Calculated properties

| Compound | Symmetry | Case | Method | Remark | Result | measured |
|---|---|---|---|---|---|---|
| YSc | P-6m2 | +2.4% biaxial strain in the (0001) plane | GGA-PBE | - | near-Fermi-level density of states (DOS, window half-width ≈ 0.2 eV) 1.915 states/eV per atom; mean Fermi speed 2.507 10⁵ m/s; strain-induced change in total energy 9.670 meV atom⁻¹; mean biaxial stress (tension positive) 2.205 GPa | - |
| MoSSe | P63mc | biaxially strained by +0.8% in the (0001) plane | GW (G0W0 from PBE) | doubtful | calculated VBM–CBM gap 1.03 eV | MoSSe (P3m1): optical gap = 1.68 eV (film, 1 layer, photoluminescence) |
| In3GaSe2S2 | P3m1 | (0001) in-plane biaxial strain of -3%, no out-of-plane cell relaxation | PBE+D3(BJ) | - | direction-averaged hole mass m_h (harmonic mean) 0.275 m_e; strain-induced change in total energy 15.98 meV atom⁻¹; mean biaxial stress (tension positive) -3.339 GPa | - |
| sodium hydroxide | Pbcm | biaxially strained by +1.5% in the (010) plane | LDA | doubtful: it relaxed to a cell whose proportions differ from the given one's by over 8% | average volume per atom 8.9 Å^3/atom | unstrained NaOH (P21/m): volume = 10.98 Å³/atom (diffraction) |